Simulation summary

When Cu$_{2}$TlSbS$_{4}$ (space group Ama2) is calculated with HSE06, the atomic volume is 29.6 Å³ per atom. When CsRb2TlRe4Te8Se2 (space group R3) is calculated with r²SCAN+rVV10, the atomic volume is 34.9 Å³ per atom. We ran r2SCAN on BaSr3Si2O8 (space group P21) and found that its atomic volume is 14.4 Å³ per atom. When NbO$_{2}$I (space group Ama2) is calculated with r²SCAN+rVV10, the atomic volume is 19.3 Å³ per atom. In experiments on NaAlF4 (Cmcm), the volume is 11.86 Å³/atom (293 K, diffraction). We ran r2SCAN on NaAlF4 (space group Cmcm) and found that its atomic volume is 11.8 Å³ per atom. Experiment gives CrAgP2S6 (P2/c) a volume of 20.32 Å³/atom (diffraction). When CrAgP$_{2}$S$_{6}$ (space group P$\bar{3}$1c) is calculated with r2SCAN, the atomic volume is 21.4 Å³ per atom. In the lab, LaMg3 (Fm-3m) shows a volume of 26.29 Å³/atom (diffraction). We ran r2SCAN on LaMg3 (space group Fm-3m) and found that its atomic volume is 26.4 Å³ per atom. Experimentally, K2C2 (I41/acd) has a volume of 26.00 Å³/atom (diffraction). When K2C2 (space group I41/acd) is calculated with HSE06, the atomic volume is 26.4 Å³ per atom. When Ag$_{5}$Pt$_{2}$H$_{4}$ (space group Cmmm) is calculated with r²SCAN+D4, the atomic volume is 12.5 Å³ per atom. We ran r²SCAN+rVV10 on ZnHg$_{2}$Cl$_{4}$ (space group Pnma) and found that its atomic volume is 28.5 Å³ per atom. We ran r²SCAN+rVV10 on CrTeSe (space group P3m1) and found that its atomic volume is 23.4 Å³ per atom. When CrGa$_{5}$Mn$_{4}$Ag$_{5}$Te$_{15}$ (space group Cm) is calculated with HSE06, the atomic volume is 31.4 Å³ per atom. We ran r2SCAN on Y$_{5}$SiS$_{4}$ (space group I4/m) and found that its atomic volume is 22.0 Å³ per atom. When RuHoB$_{2}$ (space group Pnma) is calculated with r2SCAN, the atomic volume is 12.3 Å³ per atom. When Ge$_{3}$Se$_{2}$S (space group C2/m) is calculated with r²SCAN+rVV10, the atomic volume is 21.0 Å³ per atom. We ran r²SCAN+rVV10 on BiInNa$_{2}$ (space group Fm$\bar{3}$m) and found that its atomic volume is 26.9 Å³ per atom. We ran r²SCAN+U on Pt2VO6 (space group C2/m) and found that its atomic volume is 11.0 Å³ per atom. Experiment gives Ta2O5 (Pmmm) a volume of 12.73 Å³/atom (diffraction). We ran r²SCANh on λ-Ta2O5 (space group Pbam) and found that its atomic volume is 12.2 Å³ per atom. We ran r2SCAN on Pt$_{6}$FeMn$_{3}$ (space group Cm) and found that its atomic volume is 14.7 Å³ per atom. When LiB (space group R$\bar{3}$m) is calculated with r2SCAN, the atomic volume is 11.5 Å³ per atom. When Bi2TeSe2 (R-3m) is measured, the volume is 29.43 Å³/atom (diffraction). When skippenite (Bi$_{2}$TeSe$_{2}$) is calculated with r²SCAN+rVV10, the atomic volume is 30.9 Å³ per atom. We ran r²SCAN+rVV10 on LiIn2PTe2 (space group I-4m2, no. 119) and found that its atomic volume is 29.8 Å³ per atom. We ran r2SCAN on Ga$_{3}$LaBaO$_{7}$ (space group Cmm2) and found that its atomic volume is 15.1 Å³ per atom. When AlMn$_{2}$Na$_{5}$F$_{12}$ (space group P$\bar{1}$) is calculated with r²SCANh, the atomic volume is 12.1 Å³ per atom.